formula & space group & experiment & functional & result \\
\hline
Bi₂Ba₅O₂(201̄) & C2/m & - & r2SCAN+rVV10 & E_surf 0.49 J/m² \\
spinel Co3Se4 & Fd-3m & Co3Se4 (C2/m): volume 16.29 Å³/atom (diffraction) & r2SCAN+rVV10 & volume 17.5 A^3/atom \\